{"compound": "PbZn4Te5", "space_group": "Imm2", "method": "r2SCAN", "mean atomic volume [Å³/atom]": 32}
{"compound": "LiVOsSn", "space_group": "F-43m", "method": "MS-PBEl", "mean atomic volume [Å³/atom]": 15}
{"compound": "Li2GeMoN4", "space_group": "I-4", "system": "(001) biaxial strain, ε = +2%", "method": "PET-OMAD-S (machine-learned potential)", "mean atomic volume [Å³/atom]": 12}
{"compound": "InGaAl2Sb4", "space_group": "I-4", "method": "HSE06", "mean atomic volume [Å³/atom]": 31}
{"compound": "CaBi2SnO6", "space_group": "R3", "system": "at p = 6 GPa", "method": "r2SCAN", "mean atomic volume [Å³/atom]": 14}
{"compound": "AlInGa2N2As2", "space_group": "Pm", "system": "+3% biaxial strain in the (001) plane", "method": "PET-OMat-S (machine-learned potential)", "mean atomic volume [Å³/atom]": 19}
{"compound": "MoSTe", "space_group": "R3m", "system": "(0001) biaxial strain, ε = +1%", "method": "rev-vdW-DF2", "mean atomic volume [Å³/atom]": 21}
{"compound": "Nb2TaVC4", "space_group": "R-3m", "method": "PBEsol", "mean atomic volume [Å³/atom]": 10}
{"compound": "SrLuO4", "space_group": "Cm", "method": "HSE06", "mean atomic volume [Å³/atom]": 15}
{"compound": "cobalt digermanide", "space_group": "Pnnm", "method": "HSE12s", "mean atomic volume [Å³/atom]": 15}
{"compound": "Nb4Al3", "space_group": "P6/mmm", "method": "r²SCAN+SOC", "mean atomic volume [Å³/atom]": 17}
{"compound": "Sc2Zn2AsSbO2", "space_group": "P4mm", "method": "PBEsol", "mean atomic volume [Å³/atom]": 16}
{"compound": "Ba3As2O8", "space_group": "R-3m", "method": "r²SCAN+D3(BJ)", "mean atomic volume [Å³/atom]": 16, "measured": "volume = 15.63 Å³/atom (diffraction)"}
{"compound": "Ti2PtPdGa2", "space_group": "P-6m2", "system": "at 12 GPa", "method": "HSEsol", "mean atomic volume [Å³/atom]": 14}
{"compound": "Bi2Sb4O8S", "space_group": "P-1", "method": "optPBE-vdW", "mean atomic volume [Å³/atom]": 19}
{"compound": "Sc3In2GaN6", "space_group": "P3m1", "method": "PET-OMat-S (machine-learned potential)", "mean atomic volume [Å³/atom]": 15}